| compound | symmetry | case | functional | bulk modulus B0 [GPa] | observed |
|---|---|---|---|---|---|
| NaCl-type SrO | - | - | PET-OMAD-S (machine-learned potential) | 88 | bulk modulus 88 GPa (ultrasonic pulse-echo) |
| LiF | Fm-3m | - | PBE | 69 | bulk modulus 69.6 GPa |
| cubic ScN | - | at 1.5 GPa | PBEsol | 220 | ScN (Fm-3m): bulk modulus 221 GPa (powder, synchrotron XRD in a diamond anvil cell to 53.9 GPa) |
| TaCu2Ga | Fm-3m | - | PBEsol | 176 | - |
| dyscrasite (Ag3Sb) | Pmm2 | - | PBEsol | 96 | - |
| WMoC | P3m1 | - | PBEsol | 314 | - |
| YGaN2 | P3m1 | -3% biaxial strain in the (0001) plane | PBEsol | 145 | - |
| AlH3 | R-3c | - | PET-OMAD-S (machine-learned potential) | 34 | bulk modulus 40 GPa (synchrotron powder XRD under pressure) |